## MnCo2Ge in Fm-3m, +1.5% biaxial strain in the (001) plane
DFT-PBEsol results
volume: 11.4 Å³/atom

## C3H6O in P21/c
r2SCAN+rVV10 results
volume: 8.1 Å³/atom
measured: volume 8.06 Å³/atom (293 K, diffraction)

## Pb2STe in P-1
DFT-HSE06 results
volume: 30.3 Å³/atom

## PtSn4 in Ccce
HSE12 results
volume: 23.4 Å³/atom
measured: volume 23.39 Å³/atom (diffraction)

## RaSrO4 in C2/m, P = 12 GPa
PET-MAD-S 1.6 (machine-learned potential) results
volume: 14.3 Å³/atom

## MnFe2CoNi in Fmm2, uniaxial strain ε = +2% along [010]
DFT-PBEsol results
volume: 10.7 Å³/atom

## NaLiWO4 in I-4
DFT-r2SCAN results
volume: 16.0 Å³/atom

## Ti5Mo4Al in P4/mmm
DFT-PBEsol results
volume: 15.5 Å³/atom

## tetradecafluoropentacene in C2/m, P = 8 GPa
rVV10 results
volume: 9.8 Å³/atom
measured: C22F14 (C2/m) at ambient pressure: volume 12.50 Å³/atom (diffraction)

## GaAl4AsSb4 in R3m
DFT-PBEsol results
volume: 28.0 Å³/atom

## ordered Zr0.5Hf0.5O2 in R-3m
LAK results
volume: 11.1 Å³/atom

## Ir4ZnGa3 in R-3m
PET-OMat-S (machine-learned potential) results
volume: 14.2 Å³/atom

## Mg2LuTaO6 in R3
DFT-HSE06 results
volume: 11.5 Å³/atom

## CaCu2Sn2 in I4/mmm
DFT-PBEsol results
volume: 20.8 Å³/atom

## Ba2NiPtRu2Ge4 in P-4m2, biaxially strained by +1.5% in the (001) plane
DFT-r2SCAN results
volume: 21.4 Å³/atom

## GaIn5N3Sb3 in Pmm2
SevenNet-l3i5 (machine-learned potential) results
remark: doubtful: it relaxed to a cell whose proportions differ from the given one's by over 8%
volume: 22.5 Å³/atom

## V5Pd in P4/mmm, biaxially strained by +1.6% in the (001) plane
DFT-r2SCAN results
volume: 13.8 Å³/atom

## TaVSi6C8 in Pm, uniaxial strain ε = -3% along [100]
DFT-PBEsol results
volume: 10.8 Å³/atom

## InMnVF6 in P-31c
PET-OMat-S (machine-learned potential) results
volume: 17.7 Å³/atom

## ZrTiPt2Si2 in P-4m2
DFT-PBEsol results
volume: 17.6 Å³/atom

## Hf2CN4 in P-3m1
DFT-r2SCAN results
volume: 12.3 Å³/atom

## Pt4Cu3 in R3, uniaxial strain ε = -1.5% along [1-100]
DFT-PBEsol results
volume: 13.5 Å³/atom

## Ti3MoCo4 in R-3m
DFT-r2SCAN results
volume: 13.4 Å³/atom

## titania in R3m
rev-vdW-DF2 results
volume: 11.5 Å³/atom
measured: TiO2 (P42/mnm): volume 10.38 Å³/atom (diffraction)

## Sn2As2Te5 in P-3m1
r2SCAN+rVV10 results
volume: 29.7 Å³/atom

## Hg6S2SeTe3 in Pmmm
DFT-r2SCAN results
volume: 25.2 Å³/atom

## ZnSc2Zr in P4/mmm
SevenNet-l3i5 (machine-learned potential) results
volume: 21.8 Å³/atom

## C4H6Cl10Ge4 in P-1, uniaxial strain ε = +0.5% along [010]
MACE-MPA-0+D3(BJ) (machine-learned potential) results
volume: 20.7 Å³/atom

## MoP in P-6m2, -2% biaxial strain in the (11-20) plane
PBEsol+SOC results
volume: 13.8 Å³/atom
measured: unstrained MoP (P-6m2): volume 14.35 Å³/atom (diffraction)

## Cu6Ga in R-3m
PET-OMAD-S (machine-learned potential) results
volume: 11.8 Å³/atom

## RuPd3 in Pm-3m
OFR2 results
volume: 14.3 Å³/atom

## TiTaNb2W4 in C2/m
DFT-r2SCAN results
volume: 16.6 Å³/atom